First-principles data

r2SCAN meta-GGA predicts that a (101̄0)-oriented surface of hexagonal CdS (P6₃/mmc, no. 194) (9.9 Å film) has a calculated bandgap of 1.07 eV. As measured, bulk CdS (hexagonal (greenockite)) has a band gap of 2.42 eV (direct).
PBE+D3(BJ) predicts that a neutral selenium-on-antimony antisite defect (next to 4 Se and 2 Te) in monoclinic ordered Sb₂Se₁.₅Te₁.₅ (Pm, no. 6) (40-atom cell, from the pure elements) has a formation energy E_f of 1.08 eV.
GGA-PBE gives a (0 1 0)-oriented surface of monoclinic TaVO₅ (P2₁/m, no. 11) (5.6 Å film) an EA of 4.87 eV.
PBEsol0 predicts that a neutral cadmium-site vacancy (site 2 of 2) in rhombohedral Cd₆ZnS₇ (R3, no. 146) (28-atom cell) (remark: doubtful: the cells may be in different spin or electronic states, so their differences needn't come from the stated change) has a calculated widest gap in the density of states around EF of 1.826 eV, a calculated electronic gap between occupied and empty levels of 0.863 eV, a net spin magnetisation per cell of 2 μ_B and a highest spin moment of any atom of 0.198 μ_B.
MACE-MPA-0 (machine-learned potential) predicts that a (0 1 0)-oriented surface of orthorhombic Li₂TaNbO₆ (Amm2, no. 38) (9.8 Å film) has a surface energy per unit area of 0.31 J m-2.
GGA-PBEsol gives a (1 1 0)-oriented surface of tetragonal AlCu (P4/mmm, no. 123) (7.9 Å film) a workfunction of 4.61 eV.
optB88-vdW gives a phosphorus dopant on an arsenic site in tetragonal ordered Cu₂Sb₀.₅As₀.₅ (P4mm, no. 99) (1 in 4) a DOS within ~0.4 eV of EF of 0.311 states/eV per atom.
RPBE gives a film, in (100) orientation, of IrCo₂Ni (about 10 Å thick ({100} on the underlying tetragonal axes)) a workfunction of 4.20 eV.
LAK predicts that a (112̄0)-oriented surface of wurtzite AlSb (6.5 Å film) has an EA of 4.32 eV. In experiments on AlSb (zincblende, F-43m), the electron affinity is 3.65 eV.
MACE-MPA-0+D3(BJ) (machine-learned potential) gives triclinic Ag₄Zn₂Si₂S₇O (P1, no. 1) a bulk elastic modulus of 55 GPa.
GGA-PBEsol predicts that N substituting for O (site 2 of 2) in ScGa2AlO6 (R3) (8.33% N) has a lattice parameter along the a axis of 5.057 Å, a lattice parameter c of 13.48 Å, an average nearest-neighbor distance at the 4-coordinate dopant site of 2.030 Å and a lattice volume change on a per-atom basis of 1.216 %.
GGA-PBEsol predicts that a (112̄0)-oriented surface of rhombohedral B₂NP (R3m, no. 160) (5.8 Å film) has a surface energy per unit area of 0.21 J m-2.
DFT-LDA gives tetragonal YScN₂ (P4/mmm, no. 123) (remark: doubtful: it includes the strain energy of another functional's geometry) a formation energy from the elements of -2.08 eV atom⁻¹.
GGA-PBE gives cubic Ca₃NP (Pm3̄m, no. 221) an atomic volume of 21.1 A^3/atom. As measured, it has a volume of 21.16 Å³/atom (diffraction).
PW91 gives a neutral indium-site vacancy in rhombohedral InBPSb (R3m, no. 160) (28-atom cell, from the pure elements) (remark: doubtful: it includes the strain energy of another functional's geometry) a formation energy E_f of 1.79 eV.
GGA-PBEsol predicts that a (0001)-oriented surface of quartz-type GeO₂ (9.5 Å film) has an EA of 4.75 eV.
GGA-PBE gives an indium dopant on a lithium site in hexagonal LiPt₂Sn (P6₃/mmc, no. 194) (1 in 8) a DOS within ~0.4 eV of EF of 0.441 states/eV per atom.
DFT-LDA predicts that a (112̄0)-oriented surface of rhombohedral In₂Ga₃As₄Sb (R3m, no. 160) (4.2 Å film) has a VBM depth below vacuum of 5.22 eV.
GGA-PBE predicts that orthorhombic InS (Pnnm, no. 58) has a calculated direct band gap of 1.721 eV. As measured, it has a smallest direct gap of 2.44 eV (single crystal, 300 K, optical measurements).
r2SCAN meta-GGA gives trigonal Si₂Sb₃AsO₁₄ (P3, no. 143) an atomic volume of 14.2 A^3/atom.
GGA-PBE gives an aluminum dopant on a silicon site in cubic Si₄GeC₃ (P4̄3m, no. 215) (25% Al) (remark: doubtful: the average over energy may be far from the value at the Fermi level itself, and can even change the other way) a DOS within ~0.4 eV of EF of 0.230 states/eV per atom.
DFT-LDA predicts that a sheet of ZrTiTe4 (P2/m) (1 layer) (remark: doubtful: it includes the strain energy of another functional's geometry) has a formation energy from the elements of -0.70 eV atom⁻¹.
GGA-PBEsol predicts that a (0 0 1)-oriented surface of FeB-type TiSi (7.4 Å film) has a workfunction of 4.12 eV.
LAK predicts that a lead dopant on an indium site in hexagonal InTe (P6₃/mmc, no. 194) (under -1.2% of biaxial strain in the (0001) plane, 1 in 16) (remark: doubtful: the moment doesn't fit the electron count, so bands are partly filled on this k-mesh) has a net spin magnetisation per cell of 0.778 μ_B and a highest spin moment of any atom of 0.135 μ_B.